{"compound": "Sb(BF4)F4", "space_group": "P2_1/c", "method": "r2SCAN+rVV10", "bulk modulus [GPa]": 12}
{"compound": "LaNb7O19", "space_group": "P321", "experiment": "volume 12.58 Å³/atom (diffraction)", "method": "DFT (r2SCAN)", "volume [Å³ per atom]": 12.6}